First-principles data

## Ge2InSbSe5 (R3m)
r2SCAN+rVV10 results
remark: doubtful: differences from other cells or methods may come from unequal k-meshes, smearings or other settings
softest optical mode frequency at q = 0 (negative if unstable): 24.15 cm⁻¹

## KHF2 (R-3m)
r2SCAN results
remark: doubtful: two programs disagree under PBEsol; without LO-TO splitting
highest Γ-point phonon frequency: 1352 cm⁻¹
experimental value: KHF2 (I4/mcm): highest zone-centre phonon = 1450 cm⁻¹ (infrared absorption between 90 and 293 K)

## Al3P2As (P-4m2)
r2SCAN results
computed smallest direct gap: 1.817 eV

## BaAgP (P-6m2), -4.5% uniaxial strain along [0001]
PBEsol results
strain energy Es: 14.18 meV per atom
applied uniaxial stress (σ > 0 for tension): -3.959 GPa

## Na2Ga2OSe3 (C2), +0.5% uniaxial strain along [010]
r2SCAN results
softest optical mode frequency at q = 0 (negative if unstable): 63.83 cm⁻¹
average high-frequency dielectric constant: 4.716
isotropically averaged refractive index n(λ → ∞): 2.172

## AuCu2 (Immm), in the unit cell of Pd2Au
PBEsol results
density of electronic states g(E) within roughly 0.2 eV on either side of the Fermi level: 0.311 states/eV per atom
average Fermi velocity: 9.459 10⁵ m/s
isotropically averaged Drude plasma energy: 7.377 eV
direction-averaged ρλ: 9.480 10⁻¹⁶ Ω m²

## FeAuNi (I4mm)
r2SCAN results
remark: without LO-TO splitting
highest Γ-point phonon frequency: 244 cm⁻¹

## Sr2Li3NaTe4 (Cm)
PBEsol results
polycrystalline shear wave velocity: 2.026 km/s
Debye temperature from elastic constants: 217.4 K

## Ru2Ni2CaBaGe4 (C222)
r2SCAN+rVV10 results
density of electronic states g(E) within roughly 0.4 eV on either side of the Fermi level: 0.404 states/eV per atom
ΔE_mix vs. I-4m2 CaNiRuGe2 and I-4m2 BaNiRuGe2: 45.83 meV per atom

## AgPtTi6 (Pm-3)
PBEsol results
softest optical mode frequency at q = 0 (negative if unstable): 118.6 cm⁻¹
e-ph coupling constant: 0.591
conduction-electron mean free path at room temperature: 2.769 nm

## AgRbS (P-6m2)
SCAN+rVV10 results
hole conductivity effective mass (directional harmonic mean): 0.380 m0

## RbCs2Br3 (P-3m1)
PBEsol results
cell volume per atom: 44.4 Å³/atom